Relaxed structures from a DFT study of interstitial Mo in GeSe2 (I-42d)

They can include metastable forms and reference structures, such as a clean host or a free molecule. Learned potentials proposed many of the starting structures, and made any amorphous part.

A periodic cell (Ge16MoSe32, charge -4), relaxed in r2SCAN+rVV10 with forces of up to 0.22 eV/Å left:
49
Lattice="-11.5864 0 0 0 -11.5864 0 -5.7932 -5.7932 9.6418" pbc="T T T"
Ge -5.796 -5.768 0.072
Ge -11.647 -5.55 0.339
Se -10.346 -10.101 0.834
Se -1.702 -1.546 0.92
Se -4.197 -10.169 1.146
Se -6.973 -1.607 1.059
Se -7.185 -7.247 1.264
Se -4.255 -4.458 1.295
Se -1.469 -7.103 1.393
Se -10.406 -3.983 1.607
Ge -11.852 -9.005 2.372
Ge -5.67 -8.716 2.425
Ge -5.65 -2.96 2.46
Ge -12.041 -2.522 2.803
Se -9.375 -12.447 3.064
Se -7.248 -10.306 3.245
Se -12.899 -11.069 3.595
Se -10.246 -7.618 3.588
Se -13.469 -4.358 3.595
Se -4.36 -7.27 3.722
Se -7.184 -4.26 3.693
Se -4.424 -13.033 3.797
Ge -8.474 -14.005 4.581
Ge -14.243 -8.801 4.638
Mo -11.37 -12.416 4.657
Ge -8.724 -9.075 4.66
Ge -3.059 -14.561 5.054
Se -10.457 -14.75 5.512
Se -4.279 -10.1 6.03
Se -7.318 -7.751 5.957
Se -13.097 -7.139 6.034
Se -10.239 -10.515 6.069
Se -7.042 -12.929 6.199
Se -13.081 -13.187 6.371
Se -4.486 -4.318 6.366
Ge -8.924 -5.908 6.516
Ge -14.515 -5.842 7.345
Ge -8.623 -11.706 7.417
Ge -14.549 -11.484 7.356
Se -7.408 -16.224 8.042
Se -10.094 -7.326 8.209
Se -12.975 -10.085 8.454
Se -15.978 -7.331 8.452
Se -12.996 -16.034 8.594
Se -7.324 -10.091 8.551
Se -10.094 -13.085 8.671
Se -15.92 -12.77 8.796
Ge -11.35 -5.897 9.528
Ge -6.018 -5.883 9.458

A periodic cell (Ge16MoSe32, charge -4, net moment 2 μB), relaxed in r2SCAN+rVV10:
49
Lattice="-11.5864 0 0 0 -11.5864 0 -5.7932 -5.7932 9.6418" pbc="T T T"
Ge -5.783 -5.758 0.047
Ge -11.653 -5.598 0.337
Se -10.374 -10.114 0.845
Se -1.669 -1.635 0.871
Se -6.96 -1.603 1.101
Se -7.214 -7.242 1.188
Se -4.234 -10.138 1.263
Se -4.233 -4.442 1.253
Se -1.482 -7.127 1.416
Se -10.372 -4.07 1.606
Ge -11.867 -9.054 2.429
Ge -5.725 -8.627 2.461
Ge -5.628 -2.982 2.469
Ge -11.992 -2.575 2.745
Se -9.379 -12.514 3.021
Se -7.268 -10.278 3.252
Se -12.886 -11.081 3.576
Se -10.287 -7.594 3.639
Se -13.438 -4.384 3.596
Se -7.146 -4.311 3.693
Se -4.381 -13.031 3.78
Se -4.533 -7.126 3.777
Ge -14.302 -8.683 4.548
Ge -8.467 -14.06 4.561
Mo -11.293 -12.508 4.618
Ge -8.725 -9.019 4.653
Ge -3.04 -14.57 5.013
Se -10.388 -14.791 5.6
Se -10.149 -10.52 6.03
Se -4.297 -10.042 6.007
Se -7.346 -7.773 6.029
Se -13.105 -7.11 6.05
Se -7.015 -12.955 6.139
Se -13.158 -13.218 6.408
Se -4.438 -4.267 6.392
Ge -8.94 -5.907 6.56
Ge -14.584 -11.434 7.313
Ge -8.569 -11.735 7.386
Ge -14.49 -5.825 7.38
Se -7.412 -16.18 8.044
Se -10.112 -7.305 8.272
Se -12.96 -10.082 8.408
Se -15.995 -7.316 8.431
Se -10.117 -13.082 8.611
Se -7.318 -10.119 8.557
Se -13.001 -15.998 8.657
Se -15.916 -12.782 8.744
Ge -6.037 -5.883 9.444
Ge -11.357 -5.857 9.584

A periodic cell (Ge16MoSe32, charge -2), relaxed in r2SCAN+rVV10 with forces of up to 0.12 eV/Å left:
49
Lattice="-11.5864 0 0 0 -11.5864 0 -5.7932 -5.7932 9.6418" pbc="T T T"
Se -4.41 -4.178 0.85
Se -7.295 -7.325 1.027
Se -10.093 -10.17 1.058
Se -4.509 -10.412 1.238
Se -1.246 -7.166 1.183
Se -10.095 -4.265 1.245
Se -1.453 -1.446 1.206
Se -7.414 -1.427 1.379
Ge -5.893 -8.777 2.288
Ge -11.457 -8.689 2.311
Ge -11.722 -3.016 2.432
Ge -5.795 -2.922 2.369
Se -13.07 -10.07 3.378
Se -4.401 -7.269 3.354
Se -10.029 -7.135 3.385
Se -13.294 -4.323 3.521
Se -10.309 -13.123 3.647
Se -4.501 -13.131 3.743
Se -7.303 -10.057 3.683
Se -7.295 -4.298 3.655
Ge -2.935 -8.65 4.623
Ge -8.707 -8.493 4.799
Ge -8.738 -14.431 4.879
Ge -14.381 -14.304 5.117
Se -10.287 -9.998 5.655
Se -4.294 -10.206 5.758
Se -13.103 -7.225 5.845
Se -4.42 -4.463 5.875
Se -10.204 -4.386 5.982
Se -7.552 -12.797 6.085
Se -7.24 -7.186 6.086
Se -12.322 -12.16 6.713
Ge -14.615 -5.852 7.091
Ge -8.798 -5.822 7.232
Ge -14.402 -11.173 7.382
Ge -8.971 -11.654 7.775
Mo -11.107 -10.103 8.001
Se -15.82 -12.931 8.235
Se -13.052 -16.085 8.299
Se -7.311 -16.001 8.449
Se -7.105 -10.223 8.418
Se -15.961 -7.315 8.399
Se -10.138 -7.417 8.548
Se -13.362 -9.583 8.813
Se -9.609 -13.635 9.013
Ge -11.482 -12.278 9.143
Ge -17.19 -11.56 9.592
Ge -11.785 -5.981 9.635
Ge -5.809 -5.856 9.596

A periodic cell (Ge16MoSe32, charge -2, net moment 2 μB), relaxed in r2SCAN+rVV10:
49
Lattice="-11.5864 0 0 0 -11.5864 0 -5.7932 -5.7932 9.6418" pbc="T T T"
Ge -6.001 -0.169 0.011
Se -10.093 -10.184 1.042
Se -7.288 -7.36 1.042
Se -4.484 -4.228 0.955
Se -1.197 -7.177 1.127
Se -10.095 -4.223 1.243
Se -1.465 -1.448 1.198
Se -4.514 -10.397 1.254
Se -7.42 -1.428 1.393
Ge -5.889 -8.782 2.339
Ge -11.427 -8.682 2.299
Ge -11.735 -3.001 2.442
Ge -5.811 -2.895 2.413
Se -13.106 -10.053 3.295
Se -9.951 -7.165 3.347
Se -4.409 -7.245 3.385
Se -13.271 -4.333 3.548
Se -7.297 -4.316 3.648
Se -10.317 -13.106 3.652
Se -7.272 -10.103 3.727
Se -4.496 -13.11 3.764
Ge -2.9 -8.624 4.601
Ge -8.757 -14.454 4.847
Ge -8.716 -8.561 4.829
Ge -14.378 -14.309 5.124
Se -10.527 -9.82 5.605
Se -4.228 -10.2 5.751
Se -13.092 -7.209 5.862
Se -4.424 -4.452 5.895
Se -7.535 -12.836 6.038
Se -10.206 -4.407 5.962
Se -7.26 -7.193 6.084
Se -12.329 -12.212 6.68
Ge -14.621 -5.856 7.103
Ge -8.795 -5.819 7.233
Ge -14.332 -11.162 7.34
Ge -8.955 -11.72 7.696
Mo -11.069 -10.144 8.018
Se -15.746 -12.869 8.242
Se -13.068 -16.073 8.316
Se -7.162 -10.235 8.415
Se -15.946 -7.335 8.418
Se -7.315 -16.001 8.454
Se -10.177 -7.383 8.518
Se -13.408 -9.594 8.792
Se -9.586 -13.651 9.009
Ge -11.44 -12.272 9.235
Ge -17.171 -11.512 9.574
Ge -5.81 -5.869 9.584

A periodic cell (Ge16MoSe32, charge -3, net moment 1 μB), relaxed in r2SCAN+rVV10 with forces of up to 0.14 eV/Å left:
49
Lattice="-11.5864 0 0 0 -11.5864 0 -5.7932 -5.7932 9.6418" pbc="T T T"
Ge -5.785 -5.771 0.082
Ge -11.642 -5.559 0.336
Se -10.331 -10.099 0.825
Se -1.702 -1.528 0.92
Se -6.988 -1.626 1.083
Se -4.239 -10.193 1.193
Se -7.192 -7.259 1.257
Se -4.247 -4.471 1.316
Se -1.473 -7.115 1.385
Se -10.401 -4.003 1.609
Ge -11.828 -9.001 2.346
Ge -5.697 -8.719 2.43
Ge -5.651 -2.973 2.471
Ge -12.023 -2.525 2.767
Se -9.421 -12.454 3.04
Se -7.268 -10.309 3.263
Se -12.896 -11.007 3.592
Se -10.281 -7.595 3.602
Se -13.427 -4.365 3.591
Se -4.333 -7.306 3.705
Se -7.19 -4.263 3.71
Se -4.396 -13.032 3.785
Ge -8.484 -14.004 4.573
Mo -11.361 -12.42 4.646
Ge -8.714 -9.013 4.638
Ge -14.248 -8.833 4.678
Ge -3.06 -14.58 5.008
Se -10.457 -14.738 5.533
Se -4.298 -10.104 6.039
Se -7.321 -7.741 5.97
Se -13.083 -7.145 6.021
Se -10.148 -10.45 6.078
Se -7.023 -12.933 6.167
Se -13.175 -13.229 6.415
Se -4.464 -4.293 6.362
Ge -8.94 -5.894 6.534
Ge -14.514 -5.857 7.333
Ge -8.576 -11.705 7.41
Ge -14.568 -11.464 7.379
Se -7.396 -16.212 8.029
Se -10.089 -7.321 8.235
Se -15.989 -7.335 8.435
Se -12.966 -10.09 8.454
Se -13.01 -16.054 8.595
Se -10.111 -13.067 8.62
Se -7.31 -10.083 8.568
Se -15.926 -12.785 8.788
Ge -6.015 -5.876 9.444
Ge -11.376 -5.911 9.542

A periodic cell (Ge16MoSe32, charge -3, net moment 3 μB), relaxed in r2SCAN+rVV10 with forces of up to 0.14 eV/Å left:
49
Lattice="-11.5864 0 0 0 -11.5864 0 -5.7932 -5.7932 9.6418" pbc="T T T"
Ge -5.854 -5.777 0.007
Ge -11.631 -5.775 0.396
Se -10.171 -10.108 0.835
Se -1.618 -1.597 0.881
Se -7.038 -1.58 0.997
Se -7.309 -7.235 1.158
Se -4.322 -4.417 1.186
Se -4.299 -10.1 1.327
Se -1.415 -7.428 1.527
Se -10.401 -4.185 1.643
Ge -5.712 -2.941 2.385
Ge -11.51 -9.065 2.455
Ge -5.801 -8.552 2.464
Ge -11.987 -2.603 2.735
Se -9.337 -12.558 3.016
Se -7.259 -10.238 3.318
Se -12.726 -10.767 3.534
Se -13.478 -4.381 3.515
Se -4.451 -13.024 3.725
Se -7.193 -4.287 3.654
Se -10.181 -7.58 3.777
Se -4.762 -7.003 3.849
Ge -2.861 -8.535 4.39
Ge -8.468 -14.082 4.59
Mo -11.244 -12.526 4.624
Ge -8.649 -9.053 4.814
Ge -3.111 -3 4.916
Se -10.399 -14.806 5.627
Se -4.33 -10.003 5.913
Se -13.107 -7.134 5.948
Se -10.136 -10.545 6.11
Se -7 -12.971 6.151
Se -13.26 -13.165 6.262
Se -7.332 -7.899 6.308
Se -4.461 -4.306 6.32
Ge -8.828 -5.886 6.597
Ge -14.653 -11.382 7.252
Ge -14.466 -5.833 7.287
Ge -8.582 -11.83 7.445
Se -7.333 -16.157 8.114
Se -12.984 -10.091 8.336
Se -10.083 -7.176 8.305
Se -15.944 -7.288 8.435
Se -13.008 -15.957 8.534
Se -10.149 -13.143 8.669
Se -15.909 -12.839 8.675
Se -7.327 -10.271 8.72
Ge -5.957 -5.86 9.491
Ge -11.411 -5.778 9.586

A periodic cell (Ge16MoSe32, charge -2), relaxed in r2SCAN+rVV10 with forces of up to 0.13 eV/Å left:
49
Lattice="-11.5864 0 0 0 -11.5864 0 -5.7932 -5.7932 9.6418" pbc="T T T"
Ge -11.55 -5.995 0.006
Ge -5.825 -11.459 0.102
Ge -11.615 -11.35 0.597
Se -4.112 -4.341 0.894
Se -1.942 -1.802 0.988
Se -10.302 -4.333 1.11
Se -9.858 -9.569 1.23
Se -7.18 -7.311 1.187
Se -7.168 -1.509 1.178
Se -4.287 -10.135 1.321
Se -1.431 -7.212 1.349
Ge -11.917 -3.011 2.259
Ge -5.661 -2.977 2.282
Ge -5.755 -8.693 2.487
Ge -11.391 -8.479 2.572
Se -10.31 -13.089 3.28
Se -7.269 -4.468 3.286
Se -12.871 -10.054 3.643
Se -4.383 -13.118 3.679
Se -7.121 -10.145 3.675
Se -4.349 -7.203 3.687
Se -13.04 -4.48 3.775
Se -10.235 -6.971 3.934
Ge -8.738 -2.945 4.406
Ge -14.423 -8.663 4.827
Ge -2.929 -2.985 4.848
Ge -8.663 -8.615 4.954
Se -7.281 -13.071 5.504
Se -10.028 -4.236 5.884
Se -13.08 -13.043 5.96
Se -4.299 -10.14 5.969
Se -4.369 -4.35 6.131
Se -13.12 -7.227 6.152
Se -9.998 -9.905 6.679
Se -7.355 -7.526 6.826
Ge -8.707 -11.951 7.071
Ge -14.485 -11.601 7.215
Ge -8.57 -5.457 7.349
Ge -14.586 -5.794 7.436
Se -6.995 -10.505 8.063
Se -10.377 -6.945 8.142
Se -10.201 -13.307 8.382
Se -13.078 -15.842 8.493
Se -15.786 -13.146 8.457
Se -13.025 -10.219 8.467
Se -7.149 -15.688 8.596
Mo -8.746 -8.8 8.594
Se -15.992 -7.042 8.78
Ge -11.508 -11.715 9.564

A periodic cell (Ge16MoSe32, charge -2), relaxed in r2SCAN+rVV10 with forces of up to 0.12 eV/Å left:
49
Lattice="-11.5864 0 0 0 -11.5864 0 -5.7932 -5.7932 9.6418" pbc="T T T"
Ge -5.82 -5.867 0.051
Ge -11.603 -5.611 0.344
Se -10.235 -10.078 0.782
Se -1.68 -1.485 0.897
Se -7.061 -1.7 1.111
Se -7.287 -7.336 1.206
Se -4.271 -4.52 1.213
Se -4.347 -10.26 1.289
Se -1.422 -7.247 1.415
Se -10.405 -4.032 1.641
Ge -11.63 -8.984 2.322
Ge -5.795 -8.729 2.42
Ge -5.665 -3.07 2.439
Ge -12.04 -2.492 2.746
Se -9.483 -12.321 3.037
Se -12.793 -10.788 3.519
Se -7.21 -10.323 3.524
Se -13.399 -4.346 3.549
Se -4.42 -13.07 3.709
Se -10.228 -7.578 3.666
Se -4.503 -7.273 3.708
Se -7.091 -4.407 3.739
Ge -8.373 -14.045 4.474
Mo -11.222 -12.313 4.583
Ge -14.345 -8.774 4.616
Ge -8.704 -8.978 4.794
Ge -3.073 -2.996 4.943
Se -10.429 -14.607 5.422
Se -4.328 -10.064 6.013
Se -13.1 -7.153 5.958
Se -7.376 -7.666 6.138
Se -6.997 -12.917 6.153
Se -10.16 -10.454 6.192
Se -13.179 -13.179 6.275
Se -4.43 -4.289 6.341
Ge -9 -5.801 6.671
Ge -14.588 -11.453 7.312
Ge -14.495 -5.862 7.304
Ge -8.569 -11.794 7.458
Se -7.378 -16.11 8.08
Se -10.112 -7.307 8.311
Se -12.979 -10.143 8.45
Se -15.983 -7.324 8.422
Se -12.999 -16.04 8.545
Se -10.109 -13.18 8.648
Se -7.322 -10.156 8.646
Se -15.921 -12.811 8.726
Ge -5.991 -5.842 9.416
Ge -11.479 -5.948 9.586

A periodic cell (Ge16MoSe32, charge -4), relaxed in r2SCAN+rVV10:
49
Lattice="-11.5864 0 0 0 -11.5864 0 -5.7932 -5.7932 9.6418" pbc="T T T"
Se -4.488 -4.297 0.913
Se -7.295 -7.464 1.036
Se -1.422 -1.291 1.007
Se -4.582 -10.559 1.081
Se -10.122 -4.208 1.209
Se -9.958 -10.145 1.282
Se -1.182 -7.119 1.309
Se -7.479 -1.463 1.392
Ge -5.924 -8.954 2.292
Ge -11.739 -2.862 2.325
Ge -11.363 -8.629 2.435
Ge -5.87 -2.961 2.356
Se -4.449 -7.388 3.308
Se -13.044 -10.072 3.356
Se -13.31 -4.176 3.415
Se -10.281 -13.041 3.574
Se -10.013 -7.05 3.557
Se -4.564 -13.161 3.72
Se -7.338 -4.309 3.671
Se -7.346 -10.031 3.809
Ge -2.971 -8.723 4.599
Ge -8.822 -14.431 4.876
Ge -8.642 -8.344 5.02
Ge -14.434 -14.304 5.099
Se -4.354 -4.621 5.612
Se -4.336 -10.261 5.747
Se -10.223 -9.991 5.699
Se -13.103 -7.332 5.798
Se -10.153 -4.329 6.046
Se -7.6 -12.798 6.074
Se -7.244 -7.005 6.265
Se -12.324 -12.176 6.644
Ge -14.57 -5.879 7.006
Ge -14.418 -11.288 7.33
Ge -8.71 -5.533 7.746
Ge -9.017 -11.691 7.789
Mo -11.221 -10.213 7.981
Se -6.727 -15.575 8.222
Se -15.889 -12.974 8.244
Se -10.518 -7.705 8.155
Se -13.046 -16.148 8.255
Se -7.159 -10.229 8.436
Se -15.894 -7.206 8.452
Se -13.47 -9.695 8.786
Se -9.539 -13.671 9.106
Ge -11.401 -12.299 9.333
Ge -17.275 -17.17 9.546
Ge -11.826 -6.237 9.483
Ge -17.214 -11.543 9.598

A periodic cell (Ge16MoSe32, charge -4, net moment 2 μB), relaxed in r2SCAN+rVV10 with forces of up to 0.11 eV/Å left:
49
Lattice="-11.5864 0 0 0 -11.5864 0 -5.7932 -5.7932 9.6418" pbc="T T T"
Se -7.3 -7.463 1.033
Se -4.55 -4.346 1.019
Se -1.417 -1.288 1.014
Se -4.584 -10.546 1.097
Se -1.114 -7.099 1.243
Se -10.06 -4.168 1.18
Se -9.951 -10.169 1.272
Se -7.523 -1.477 1.46
Ge -5.934 -8.941 2.316
Ge -11.72 -2.876 2.298
Ge -11.341 -8.625 2.398
Ge -5.897 -2.958 2.423
Se -13.109 -10.023 3.233
Se -4.488 -7.358 3.348
Se -13.293 -4.201 3.37
Se -9.951 -7.067 3.496
Se -10.295 -13.08 3.611
Se -4.555 -13.146 3.73
Se -7.348 -4.331 3.723
Se -7.337 -10.051 3.831
Ge -2.944 -8.678 4.574
Ge -8.848 -14.476 4.914
Ge -8.696 -8.409 5.026
Ge -14.385 -14.317 5.057
Se -10.462 -9.867 5.596
Se -4.339 -4.589 5.63
Se -4.242 -10.288 5.716
Se -13.075 -7.298 5.783
Se -7.568 -12.832 6.043
Se -10.187 -4.354 6.103
Se -7.315 -7.085 6.319
Se -12.299 -12.255 6.646
Ge -14.567 -5.88 7.002
Ge -14.324 -11.269 7.298
Ge -8.963 -11.749 7.753
Ge -8.737 -5.563 7.788
Mo -11.114 -10.213 8.019
Se -6.743 -15.579 8.21
Se -15.813 -12.939 8.197
Se -10.638 -7.637 8.173
Se -13.084 -16.148 8.301
Se -7.159 -10.247 8.427
Se -15.903 -7.212 8.431
Se -13.486 -9.637 8.709
Se -9.515 -13.656 9.141
Ge -11.387 -12.279 9.376
Ge -17.277 -17.173 9.529
Ge -17.143 -11.508 9.564
Ge -11.885 -6.207 9.57

A periodic cell (Ge32MoSe64, charge -4), relaxed in r2SCAN+rVV10:
97
Lattice="0 -11.5864 -9.6418 -11.5864 0 -9.6418 11.5864 0 -9.6418" pbc="T T T"
Ge -0.168 -8.972 -26.597
Se -1.213 -10.991 -25.388
Ge -2.61 -8.746 -24.337
Ge 2.778 -8.92 -24.14
Se -4.185 -10.014 -22.885
Se -1.383 -7.154 -22.896
Se 1.256 -10.539 -22.837
Ge -2.825 -11.472 -21.702
Ge 2.893 -5.867 -21.674
Ge -2.798 -5.783 -21.662
Se -7.162 -10.187 -20.546
Se -4.317 -7.151 -20.466
Se -1.325 -10.11 -20.435
Se 4.281 -10.109 -20.37
Se -1.49 -4.246 -20.388
Se 1.413 -7.075 -20.286
Ge -5.677 -11.573 -19.332
Ge 5.817 -5.838 -19.296
Ge 0.069 -11.565 -19.19
Ge 5.821 -11.517 -19.232
Ge 0.039 -5.512 -19.086
Se -10.169 -10.069 -18.422
Se -1.576 -1.498 -18.43
Se -7.204 -7.216 -18.163
Se -4.284 -10.08 -18.146
Se 4.395 -7.257 -18.062
Se -4.364 -4.327 -18.114
Se 1.475 -10.098 -17.952
Se 7.298 -10.1 -18.036
Se -1.365 -7.142 -18.029
Se 1.278 -4.016 -17.752
Ge -5.724 -8.589 -16.92
Ge -5.734 -2.88 -16.851
Ge 0.075 -8.557 -16.798
Ge 5.873 -8.631 -16.799
Ge -0.344 -2.539 -16.55
Se 2.277 -0.779 -16.278
Se -7.174 -10.106 -15.826
Se -1.823 -4.341 -15.795
Se 4.366 -10.123 -15.733
Se -1.405 -10.027 -15.669
Se -10.254 -7.505 -15.721
Se -4.253 -7.133 -15.731
Se -7.208 -4.362 -15.704
Se 1.55 -7.177 -15.557
Se 4.471 -4.238 -15.644
Se 7.195 -7.214 -15.526
Se -4.409 -1.422 -15.544
Ge 3.162 -2.379 -14.8
Mo 0.306 -0.802 -14.692
Ge -2.905 -8.62 -14.487
Ge -8.647 -2.96 -14.451
Ge 3.027 -8.685 -14.408
Ge -3.025 -2.964 -14.351
Se 1.19 -3.154 -13.879
Se -4.376 -10.13 -13.389
Se 1.532 -10.207 -13.339
Se -7.367 -7.382 -13.258
Se -10.105 -4.423 -13.287
Se -7.208 -1.495 -13.27
Se -1.461 -7.231 -13.238
Se 7.308 -4.315 -13.212
Se 4.376 -7.384 -13.052
Se -4.461 -4.408 -13.12
Se 4.542 -1.328 -13.135
Se -1.411 -1.592 -13.022
Ge 2.687 -5.644 -12.426
Ge -2.93 -11.524 -12.117
Ge -8.652 -0.04 -12.074
Ge -2.896 -5.79 -12.025
Ge 2.947 -0.114 -11.924
Se -1.391 -10.129 -11.023
Se 4.317 -4.342 -11.028
Se -4.34 -7.278 -10.868
Se -1.324 -4.396 -10.94
Se -10.112 -1.493 -10.933
Se 7.191 -1.356 -10.898
Se 1.582 -7.23 -10.837
Se -7.267 -4.401 -10.826
Se -4.189 -1.389 -10.844
Se 1.573 -1.506 -10.559
Ge 5.72 -5.68 -9.755
Ge 0.04 -5.932 -9.686
Se -7.023 -1.648 -8.693
Se -4.215 -4.464 -8.518
Se 1.45 -4.418 -8.45
Se -1.461 -7.198 -8.419
Se -1.381 -1.433 -8.365
Se 4.412 -1.431 -8.414
Ge -5.632 -2.996 -7.324
Ge 0.049 -2.966 -7.242
Se -4.272 -1.482 -6.113
Se -1.435 -4.365 -6.035
Se 1.473 -1.526 -5.999
Ge -2.868 -2.912 -4.833
Se -1.478 -1.397 -3.665
Ge -0.023 -0.054 -0.12

A periodic cell (Ge32MoSe64, charge -4), relaxed in r2SCAN+rVV10:
97
Lattice="0 -11.5864 -9.6418 -11.5864 0 -9.6418 11.5864 0 -9.6418" pbc="T T T"
Ge 0.006 -8.682 -26.488
Se -1.545 -10.145 -25.432
Ge 2.837 -8.404 -23.902
Se 1.283 -10.072 -23.183
Se -1.579 -7.321 -23.056
Se -4.438 -10.232 -23.033
Ge -2.943 -5.926 -21.716
Ge -2.943 -11.223 -21.401
Ge 2.966 -5.592 -21.285
Mo 0.32 -10.19 -20.876
Se 1.222 -7.782 -20.779
Se -1.38 -4.614 -20.554
Se 4.406 -10.259 -20.471
Se -4.43 -7.325 -20.5
Se -7.257 -10.174 -20.425
Se -1.889 -9.634 -19.983
Ge 0.048 -6.206 -19.449
Ge 5.889 -11.581 -19.258
Ge -5.788 -5.83 -19.26
Ge 0.08 -0.067 -19.268
Se 1.519 -4.552 -18.459
Se 1.393 -10.125 -18.372
Se 4.32 -7.068 -18.259
Se -1.316 -1.612 -18.175
Se 7.264 -10.039 -18.093
Se -4.267 -4.456 -18.092
Se -10.129 -10.164 -18.023
Se -7.235 -7.25 -18.029
Se -4.482 -10.233 -17.933
Se -1.427 -7.207 -17.895
Ge 5.708 -8.579 -17.052
Ge 0.025 -8.822 -16.966
Ge 0.087 -3.215 -17.044
Ge -5.552 -2.908 -16.786
Ge 5.782 -2.889 -16.757
Ge -5.88 -8.732 -16.747
Se -1.459 -4.478 -15.861
Se 4.307 -10.058 -15.825
Se 1.338 -1.638 -15.761
Se -1.422 -10.233 -15.681
Se -4.305 -7.326 -15.653
Se 1.362 -7.311 -15.665
Se 7.151 -7.227 -15.747
Se -10.177 -7.137 -15.739
Se -7.161 -4.296 -15.695
Se -4.101 -1.572 -15.577
Se -7.384 -9.997 -15.469
Se 4.328 -4.286 -15.525
Ge 8.535 -8.757 -14.573
Ge -2.839 -8.771 -14.46
Ge 2.891 -8.677 -14.524
Ge 8.668 -2.953 -14.362
Ge 2.825 -2.839 -14.37
Ge -2.406 -2.84 -14.232
Se -4.142 -4.47 -13.526
Se -7.184 -1.334 -13.415
Se 1.498 -10.149 -13.286
Se 1.417 -4.442 -13.305
Se -4.29 -10.168 -13.198
Se -1.41 -7.361 -13.21
Se 4.314 -7.287 -13.225
Se -7.242 -6.981 -13.211
Se 7.209 -4.388 -13.177
Se -9.998 -4.217 -13.215
Se 3.978 -1.223 -13.126
Se -0.873 -0.569 -12.508
Ge -2.9 -5.837 -12.133
Ge -8.629 -0.004 -12.099
Ge 2.87 -5.81 -12.043
Ge 8.748 -0.04 -12.018
Ge 2.507 -0.082 -11.476
Se -6.729 -4.028 -11.073
Se -1.443 -4.38 -10.913
Se -10.049 -1.459 -10.886
Se -4.404 -1.391 -10.883
Se -1.364 -10.204 -10.832
Se -4.283 -7.169 -10.758
Se 1.441 -7.247 -10.811
Se 4.348 -4.393 -10.836
Se 7.334 -1.467 -10.789
Se 1.971 -2.073 -10.195
Ge 0.113 -0.694 -9.911
Ge -5.707 -5.576 -9.697
Ge -0.088 -5.841 -9.644
Ge -5.862 -0.088 -9.575
Se -1.493 -7.367 -8.51
Se -1.516 -1.599 -8.441
Se 1.317 -4.54 -8.262
Se -7.292 -1.454 -8.275
Se 4.576 -1.474 -8.334
Se -4.3 -4.313 -8.245
Ge -0.057 -2.943 -7.166
Se 1.484 -1.454 -6.166
Se -1.422 -4.38 -5.866
Se -4.368 -1.466 -5.864
Ge 2.934 -2.867 -4.874
Se -1.426 -1.534 -3.551

A periodic cell (Ge32MoSe64, charge +2, net moment 2 μB), relaxed in r2SCAN+rVV10:
97
Lattice="0 -11.5864 -9.6418 -11.5864 0 -9.6418 11.5864 0 -9.6418" pbc="T T T"
Se -1.454 -10.223 -25.479
Ge -2.897 -8.836 -24.211
Se -1.419 -7.371 -23.071
Se 1.41 -10.104 -22.989
Se -4.325 -10.203 -22.926
Ge 2.805 -11.552 -21.741
Ge -2.81 -6.065 -21.716
Se -1.082 -4.67 -20.763
Se -7.243 -10.192 -20.518
Se -1.443 -10.198 -20.504
Se 4.201 -10.043 -20.522
Se -4.315 -7.354 -20.471
Se 1.583 -7.347 -20.528
Ge 5.574 -11.404 -19.187
Ge 0.211 -5.991 -19.188
Se -4.189 -4.205 -18.394
Se -1.606 -1.611 -18.395
Se -10.179 -10.207 -18.161
Se -7.211 -7.19 -18.163
Se -4.35 -10.174 -18.109
Se 1.454 -10.194 -18.072
Se 7.169 -10.098 -18.067
Se -1.385 -7.294 -18.066
Se 4.333 -7.196 -18.062
Se 1.48 -4.335 -18.105
Ge -5.796 -8.686 -16.97
Ge -0.118 -3.001 -16.982
Ge 0.026 -8.777 -16.844
Ge 5.758 -8.619 -16.84
Se -7.248 -10.126 -15.772
Se -10.145 -7.272 -15.772
Se -4.353 -7.18 -15.836
Se -7.118 -4.328 -15.843
Se 1.312 -1.486 -15.836
Se -1.525 -10.137 -15.674
Se 4.356 -10.111 -15.664
Se 1.419 -7.289 -15.654
Se 7.302 -7.263 -15.67
Se -1.545 -4.408 -15.745
Se -4.253 -1.408 -15.749
Se 4.362 -4.307 -15.628
Ge -2.906 -8.566 -14.571
Ge -8.588 -2.928 -14.562
Ge 2.791 -2.88 -14.561
Ge -8.693 -8.697 -14.55
Ge 2.892 -8.701 -14.455
Ge -2.898 -2.907 -14.494
Ge 8.689 -2.905 -14.413
Se -4.386 -10.022 -13.422
Se -7.204 -7.292 -13.351
Se -10.002 -4.425 -13.386
Se 4.206 -1.381 -13.39
Se 1.465 -10.174 -13.277
Se -1.474 -7.199 -13.291
Se 4.317 -7.223 -13.279
Se -4.356 -4.333 -13.292
Se 1.395 -4.338 -13.324
Se -7.195 -1.469 -13.326
Se -1.439 -1.477 -13.299
Se 7.435 -4.157 -12.709
Ge -2.994 -11.331 -12.07
Ge -8.6 -5.845 -12.102
Ge -2.914 -5.761 -12.065
Ge 2.851 -5.773 -12.118
Ge -2.885 -0.059 -12.064
Se 6.866 -1.141 -11.119
Se -4.361 -7.201 -10.861
Se 1.431 -7.208 -10.88
Se -7.243 -4.36 -10.858
Se 4.324 -4.346 -10.921
Se -10.129 -1.472 -10.923
Se 1.437 -1.445 -10.863
Se -1.49 -10.043 -10.823
Se -1.478 -4.325 -10.848
Se -4.332 -1.488 -10.848
Mo 8.685 -2.905 -10.65
Ge 5.814 -5.788 -9.768
Ge -0.018 -5.774 -9.671
Ge -5.788 -0.037 -9.67
Ge -5.788 -5.77 -9.623
Ge -0.016 -0.04 -9.62
Se -1.454 -7.224 -8.463
Se 4.309 -1.475 -8.46
Se -4.333 -4.351 -8.402
Se 1.417 -4.342 -8.439
Se -7.22 -1.47 -8.433
Se -1.475 -1.456 -8.395
Ge -0.01 -8.716 -7.325
Ge 5.905 -2.816 -7.343
Ge -5.775 -2.896 -7.216
Ge -0.023 -2.913 -7.219
Se -1.452 -4.361 -5.96
Se 1.421 -1.502 -5.983
Se -4.344 -1.449 -5.957
Se -1.651 -1.65 -3.065
Ge 2.928 -0.043 -2.477
Ge -0.027 -0.025 -0.128
